Simulation summary

When In2GaSb3 (Imm2) (uniaxial strain ε = +1.2% along [100]) is calculated with DFT (PBEsol) (remark: without LO-TO splitting), the top zone-centre optical mode is 204 1/cm.
We ran PET-OMAD-S (machine-learned potential) on Ag2In2Sb (Cm) (remark: without LO-TO splitting) and found that its top zone-centre optical mode is 139 1/cm.
When Sn2Cu (Fm-3m) is calculated with DFT (PBE) (remark: without LO-TO splitting), the top zone-centre optical mode is 132 1/cm.
We ran DFT (PBEsol) on Ba3Au2O6 (I4/mmm) (remark: without LO-TO splitting) and found that its top zone-centre optical mode is 559 1/cm.
When FeOCl-type titanium nitride bromide (uniaxial strain ε = -3% along [001]) is calculated with vdW-DF-C09 (remark: without LO-TO splitting), the top zone-centre optical mode is 651 1/cm.
We ran DFT (PBE) on ordered Cd0.5Zn0.5S (P3m1) (remark: without LO-TO splitting) and found that its top zone-centre optical mode is 308 1/cm.
When wurtzite SiGe (P63mc) (+2.4% biaxial strain in the (10-10) plane) is calculated with GFN1-xTB (tight binding) (remark: without LO-TO splitting), the top zone-centre optical mode is 323 1/cm. When Si0.5Ge0.5 (diamond-type random alloy, Fd-3m) is measured, the highest zone-centre phonon is 490 cm⁻¹ (film, 300 K, Raman scattering).
When Pb2ZrRuO6 (Fm-3m) is calculated with SevenNet-0 (machine-learned potential) (remark: without LO-TO splitting), the top zone-centre optical mode is 753 1/cm.
When TaW (Cmmm) (-1.2% biaxial strain in the (100) plane) is calculated with DFT (PBEsol) (remark: without LO-TO splitting), the top zone-centre optical mode is 205 1/cm.
We ran PET-MAD-S 1.6 (machine-learned potential) on KCo2In9 (P6/mmm) (at 0.5 GPa) (remark: without LO-TO splitting) and found that its top zone-centre optical mode is 268 1/cm.
When In4Al2As3Sb3 (C2) is calculated with MACE-MPA-0 (machine-learned potential) (remark: without LO-TO splitting), the top zone-centre optical mode is 315 1/cm.
When VZn3 (Pm-3m) (-1.5% (001) biaxial strain) is calculated with SevenNet-0 (machine-learned potential) (remark: without LO-TO splitting), the top zone-centre optical mode is 221 1/cm.